## Li3Cu4NiO8 (lithium copper nickel oxide) (space group C2/m, monoclinic)
r²SCAN results
volume per atom: 9 Å^3/atom

## double perovskite Ba2FeMoO6 (space group Fm-3m, cubic)
r²SCAN+U results
volume per atom: 13 Å^3/atom
experiment: volume = 13.13 Å³/atom (diffraction)